Task: estimate the rVV10 result for orthorhombic Ba2BiO6Ta (Pmm2).
Answer: ρ_calc 6.988 g/cm^3, average nearest-neighbor distance ⟨dNN⟩ 2.152 angstrom, lattice parameter a 4.093 angstrom, lattice parameter b 8.006 angstrom, cell parameter along the c axis 5.516 angstrom and ⟨dNN⟩ (Ba site, 6-fold coordination) 2.827 angstrom

Task: estimate the GGA-PBE result for 4H-carborundum.
Answer: ρ_calc 3.172 g/cm^3, average nearest-neighbor distance ⟨dNN⟩ 1.894 angstrom, lattice parameter a 3.094 angstrom, cell parameter along the c axis 10.13 angstrom and shortest interatomic distance involving Si 1.893 angstrom
Experiment gives it a density of 3.16 g/cm³ (4H) and a = 3.073, c = 10.115 Å (4H).

Task: estimate the GGA-PBE result for tetragonal Hf3O8Sn (I-42m).
Answer: ρ_calc 9.377 g/cm^3, average nearest-neighbor distance ⟨dNN⟩ 2.046 angstrom, lattice parameter a 5.109 angstrom, cell parameter along the c axis 10.62 angstrom and ⟨dNN⟩ (Sn site, 4-fold coordination) 1.997 angstrom

Task: estimate the r²SCAN result for tetragonal HgPbSSe (P4/mmm).
Answer: ρ_calc 8.553 g/cm^3, average nearest-neighbor distance ⟨dNN⟩ 2.904 angstrom, lattice parameter a 4.106 angstrom, cell parameter along the c axis 5.973 angstrom and ⟨dNN⟩ (Hg site, 6-fold coordination) 2.931 angstrom

Q: What does GGA-PBE give for WVO4 (I-4m2)?
A: The ρ_calc is 6.778 g/cm^3, the average nearest-neighbor distance ⟨dNN⟩ is 1.966 angstrom, the lattice parameter a is 3.912 angstrom, the cell parameter along the c axis is 9.565 angstrom and the ⟨dNN⟩ (W site, 6-fold coordination) is 1.966 angstrom.

Task: estimate the GGA-PBE result for cubic GeOsV6 (Pm-3) (+1.5% axial strain in the [110] direction).
Answer: ρ_calc 8.627 g/cm^3, average nearest-neighbor distance ⟨dNN⟩ 2.435 angstrom, distance from germanium to the closest atom in its first coordination shell 2.669 angstrom, longest Ge–X distance (X = first-shell neighbor) 2.705 angstrom and average strain perpendicular to the loading direction -0.458 %

Q: What does GGA-PBEsol give for L21 Co2GaMn?
A: The ρ_calc is 8.904 g/cm^3, the average nearest-neighbor distance ⟨dNN⟩ is 2.449 angstrom, the lattice parameter a is 5.656 angstrom and the ⟨dNN⟩ (Co site, 8-fold coordination) is 2.449 angstrom.
When it is measured, a = 5.77 Å (L21 full Heusler, 300 K, powder XRD).

Q: What does GGA-PBEsol give for tetragonal AlCoNiRh (I-4m2)?
A: The ρ_calc is 8.622 g/cm^3, the average nearest-neighbor distance ⟨dNN⟩ is 2.544 angstrom, the lattice parameter a is 3.689 angstrom, the cell parameter along the c axis is 7.007 angstrom and the ⟨dNN⟩ (Rh site, 12-fold coordination) is 2.565 angstrom.